| crystal | symmetry | case | theory | remark | result | experiment |
|---|---|---|---|---|---|---|
| LuAP | Imma | - | HSE06 | - | cell parameter a 5.172 Å; length of lattice vector b 7.419 Å; unit-cell parameter c 5.190 Å; ρ_calc 8.335 g/cm^3; mean nearest-neighbour distance 1.947 Å | LuAlO3 (perovskite, Pnma): density 8.3 g/cm³ (single crystal, Ce-activated) |
| Cd3Zn3Se5Te | P3m1 | - | Stillinger-Weber (force field) | - | lowest zone-center optical phonon frequency (negative if imaginary) 30.76 cm-1 | - |
| Mg3AlGaSe6 | R3m | - | HSE06+D3(BJ) | - | theoretical Eg 0.64 eV | - |
| Nb3WO8 | Pm-3m | uniaxial [111] strain of +0.8% | PBEsol+DMFT | - | largest long-lived d-shell local moment in the paramagnetic state 1.454 μ_B; max. d-shell μ_inst 1.897 μ_B; effective mass enhancement 3.406 | - |
| TiSi4C5 | I-4 | - | r²SCAN | - | average volume per atom 10.9 Å³ per atom | - |
| chalcopyrite magnesium germanium phosphide | - | - | optB88-vdW | - | theoretical Eg 1.51 eV | MgGeP2 (sphalerite, F-43m): band gap 2.0 eV |
| MgHf2Ir | Fm-3m | - | HSE06 | - | mean density of states in a window of roughly ±0.2 eV centred on EF 0.809 states/eV per atom; average vF 2.959 10⁵ m/s | - |
| La2Rh | P-3m1 | - | HSE06 | - | θD from elastic constants 137.6 K | - |
| La2SeF2Cl2 | R-3m | +1.2% uniaxial strain along [1-100] | r2SCAN+D3(BJ) | - | lowest zone-center optical phonon frequency (negative if imaginary) 54.88 cm-1 | - |
| MgAl2Se4 | P-42m | - | LDA | - | heat of formation -0.95 eV/atom | - |
| BeGa2SiN4 | I-42m | - | PBEsol | - | lowest zone-center optical phonon frequency (negative if imaginary) 217.7 cm-1; mean electronic dielectric constant ε∞ 5.170; mean phonon thermal conductivity κph at a temperature of 300 K 87.39 W/m·K; 300 K lattice thermal conductivity (LTC) transverse to the c axis 89.39 W/m·K; mean κ_lat of the monoisotopic crystal at T = 300 K 95.57 W/m·K; mean long-wavelength refractive index 2.274 | - |
| Ca2Ni3 | P-3m1 | - | r²SCAN | - | lowest zone-center optical phonon frequency (negative if imaginary) 81.60 cm-1 | - |
| Hf2GaC | R-3m | uniaxial [11-20] strain of -1.5% | PBEsol | without LO-TO splitting | top zone-centre optical mode 622 cm-1 | - |
| chalcopyrite MgSiP2 | I-42d | at 1 GPa | r²SCAN | - | cell parameter a 5.697 Å; unit-cell parameter c 10.12 Å; ρ_calc 2.313 g/cm^3; mean nearest-neighbour distance 2.314 Å; shortest bond length from Mg to its first coordination sphere 2.530 Å; longest Mg bond length in the first coordination shell 2.530 Å | MgSiP2 (I-42d) at ambient pressure: a = 5.72, c = 10.11 Å; MgSiP2 (chalcopyrite, I-42d) at ambient pressure: density 2.296 g/cm³ (X-ray) |
| LaRuZnB2 | I-4m2 | - | HSE06 | - | heat of formation -0.16 eV/atom | - |
| YGa4AlN6 | P3m1 | - | PBEsol | - | lowest zone-center optical phonon frequency (negative if imaginary) 34.39 cm-1; mean electronic dielectric constant ε∞ 6.253; mean long-wavelength refractive index 2.501; birefringence n∥ − n⊥ relative to the optic axis -0.076 | - |
| MgNiO2 | P4/mmm | - | PET-OMat-S (machine-learned potential) | - | modulus of rigidity (Hill average) 97.37 GPa; VRH Young's modulus 243.8 GPa; Γ-point frequency of the computational cell's topmost phonon branch 536.8 cm-1; Hill-averaged Poisson ratio 0.252; isotropic aggregate VP 7.657 km/s; polycrystalline shear wave velocity 4.408 km/s | - |
| Al4NAs3 | Amm2 | +3% biaxial strain in the (010) plane, other dimensions held | GFN1-xTB (tight binding) | doubtful: it relaxed to a cell whose proportions differ from the given one's by over 8% | lowest zone-center optical phonon frequency (negative if imaginary) 39.49 cm-1 | - |
| B5N4Sb | I-4m2 | - | SevenNet-l3i5 (machine-learned potential) | - | c11 581.0 GPa; c12 145.5 GPa; c13 153.4 GPa; c33 280.9 GPa; c44 -35.06 GPa | - |
| Ga2PAs | R-3m | - | HSE06 | - | theoretical minimum vertical band gap 1.732 eV | GaP0.5As0.5 (alloy, F-43m): smallest direct gap 2.04 eV (polycrystal, 1e+17 carriers per cm³, 300 K, electroreflectance) |
| hafnium indium carbide MAX phase | - | at 4 GPa | PBEsol | - | mean density of states in a window of roughly ±0.2 eV centred on EF 0.241 states/eV per atom | - |
| Ta2HfNbC2 | P-1 | - | r²SCAN | - | heat of formation -0.71 eV/atom | - |
| LiLa2AuO2Te2 | P-4m2 | - | HSE06 | - | theoretical Eg 2.05 eV | - |
| LaRuCoB2 | I-4m2 | - | r²SCAN | - | cell parameter a 3.793 Å; unit-cell parameter c 10.14 Å; ρ_calc 7.297 g/cm^3; mean nearest-neighbour distance 2.273 Å; average distance between La and its 18 nearest neighbours 3.200 Å | - |
| Ti6Al2C | P4/mmm | - | PET-MAD-S 1.6 (machine-learned potential) | - | average volume per atom 15.5 Å³ per atom | - |
| CsKLi2Se2 | P4mm | - | r²SCAN | - | heat of formation -1.39 eV/atom | - |
| SrLa2HfO6 | R3 | - | PBEsol | - | electron band mass 0.57 m_e | - |
| Li2RaGeSe4 | I-42m | (001) in-plane biaxial strain of +1.6% | HSE06 | without LO-TO splitting | top zone-centre optical mode 286 cm-1 | - |
| Ni3Pd | I4/mmm | - | PBEsol | - | isotropic aggregate VP 5.773 km/s; polycrystalline shear wave velocity 2.979 km/s; θD from elastic constants 439.6 K | - |
| magnesium phosphide | P-3m1 | - | BEEF-vdW | - | theoretical Eg 1.41 eV | Mg3P2 (Ia-3): band gap 1.6 eV (approximate value) |
| rhombohedral barium titanium oxide | R3m | at 4 GPa | PBEsol | - | average volume per atom 12.3 Å³ per atom | BaTiO3 (R3m) at ambient pressure: volume 12.84 Å³/atom (diffraction) |
| Cs2KSc3Te6 | C2/m | - | r²SCAN | - | hole conductivity effective mass (directional harmonic mean) 0.325 m_e | - |